DFT results

DFT-PBE run on antiperovskite Fe3GaC, FM ordering finished: DOS within ~0.4 eV of E_F = 0.917 states/eV per atom, spin polarization near the Fermi level = -38.95 %, largest atomic spin magnetic moment = 1.043 μB
PBE+D3(BJ) run on PtNiO4 [No. 12], -3% (100) biaxial strain finished: first-shell O bond distance (max.) = 2.007 Å, strain along the (100) plane normal = 2.758 %
PET-MAD-S 1.6 (machine-learned potential) run on AgAu3Cu2Sn2 [No. 6] finished: heat of formation = 0.03 eV per atom
PET-MAD-S 1.6 (machine-learned potential) run on ZnTe [F-43m], -0.5% biaxial strain in the (001) plane finished: V/N = 28.4 Å³/atom [measured: unstrained ZnTe (F-43m): volume 28.22 Å³/atom (diffraction)]
rSCAN run on Heusler Ni2MnSn [No. 225], +0.8% (111) biaxial strain finished: magnetic moment per atom = 1.09 μ_B/atom [measured: unstrained Ni2MnSn (Fm-3m): saturation moment per atom 1.012 μB (saturation magnetisation)]
PET-OMat-S (machine-learned potential) run on BaH2 [No. 225] finished: min. optical phonon freq. at Γ (imag. as negative) = 511.4 cm⁻¹
LDA (VWN) run on TaWMo2Si8 [No. 47] finished: calculated bandgap = 0.00 eV
DFT-PBE run on ScInN2 [No. 123], uniaxial [110] strain of -3%, laterally clamped finished: calculated direct gap E_g,dir = 1.061 eV
DFT-PBE run on Ni3Fe [No. 166], +3% (0001) biaxial strain finished: DOS within ~0.2 eV of E_F = 1.252 states/eV per atom, Fermi-surface average of v_F = 2.596 10⁵ m/s, spin polarization near the Fermi level = -72.56 %, largest atomic spin magnetic moment = 2.611 μB [measured: unstrained Ni3Fe (Cu3Au type, Pm-3m): ordered moment 2.97 μB (for Fe, ordered, neutron diffraction)]
LDA (VWN) run on CdIn2SnO4 [No. 164] (remark: doubtful) finished: DOS at the Fermi level = 0.277 states/eV per atom
DFT-r2SCAN run on TaNbP2 [No. 156] finished: V/N = 19.7 Å³/atom
DFT (LDA) run on Rb4CrS4 [P-43m] finished: calculated bandgap = 0.35 eV
DFT-PBE run on L12 MnNi3 finished: V/N = 11.4 Å³/atom [measured: volume 11.60 Å³/atom (diffraction)]
LAK run on RuSb4 [P21/c] finished: DOS within ~0.2 eV of E_F = 0.182 states/eV per atom
SevenNet-0 (machine-learned potential) run on ZrWC2 [No. 187] finished: min. optical phonon freq. at Γ (imag. as negative) = 102.4 cm⁻¹
PBE+D3(BJ) run on AlN finished: calculated bandgap = 4.07 eV [measured: band gap 6.2 eV (2H, direct)]
PET-OMat-S (machine-learned potential) run on Nb3W2Mo2 [No. 42] finished: min. optical phonon freq. at Γ (imag. as negative) = 49.75 cm⁻¹
SevenNet-l3i5 (machine-learned potential) run on InGa4Sb5 [Imm2] finished: min. optical phonon freq. at Γ (imag. as negative) = 36.43 cm⁻¹
DFT-PBEsol run on SnZn3O4 [No. 123] finished: theoretical density = 6.764 g cm⁻³, average nearest-neighbor distance ⟨d_NN⟩ = 2.074 Å, a-axis lattice constant = 3.239 Å, c-axis lattice parameter = 8.864 Å, average Sn-site bond length (6 nearest neighbors) = 2.336 Å
DFT-PBE run on chalcopyrite LiInTe2 [No. 122], (001)-plane biaxial strain: +4.5%, cell clamped out of plane finished: average nearest-neighbor distance ⟨d_NN⟩ = 2.879 Å, shortest In nearest-neighbour distance = 2.868 Å, first-shell In bond distance (max.) = 2.868 Å
DFT-PBE run on SnGe3S4 [No. 65] finished: V/N = 21.2 Å³/atom
PET-MAD-S 1.6 (machine-learned potential) run on BaSrH4 [P4/mmm] finished: K_0 = 31 GPa
DFT-PBE run on BaTiO3 [No. 87], -1% (001) biaxial strain finished: effective mass of electrons = 2.16 m0 [measured: unstrained BaTiO3 (P4mm): electron mass 6.5 m_e]
SevenNet-l3i5 (machine-learned potential) run on In4P3As [No. 115] (remark: without LO-TO splitting) finished: highest phonon wavenumber at q = 0 (without LO–TO splitting) = 329 cm⁻¹
PET-OMAD-S (machine-learned potential) run on Sn2CdSe3 [P-3m1] finished: V/N = 25.0 Å³/atom
DFT-PBEsol run on ZnSiP2 [No. 156] finished: theoretical density = 3.417 g cm⁻³, average nearest-neighbor distance ⟨d_NN⟩ = 2.250 Å, a-axis lattice constant = 3.746 Å, c-axis lattice parameter = 6.214 Å, average distance from the P site to its first coordination shell = 2.330 Å [measured: ZnSiP2 (I-42d): density 3.39 g/cm³ (X-ray)]
DFT (LDA) run on BiInSe3, free-standing 2D crystal, uniaxially strained in-plane by +1.2%, normal to a shortest lattice vector finished: ionization energy = 6.01 eV
DFT-PBEsol run on Al2NP [No. 156], +2% (0001) biaxial strain finished: strain along the (0001) plane normal = -1.020 %
DFT-r2SCAN run on Zn4S2SeTe [No. 1], P1 atomic arrangement with 58% mixed pairs finished: effective mass of electrons = 0.15 m0
DFT-PBEsol run on W3Mo5N8 [No. 187], pressurized to 20 GPa finished: DOS within ~0.4 eV of E_F = 0.357 states/eV per atom
PW91 run on Co2Ge [No. 62] finished: magnetic moment per atom = 0.45 μ_B/atom
DFT-r2SCAN run on rocksalt CaSe finished: temperature of fusion (T_fus) = 2503 K [measured: melting point 1400 °C]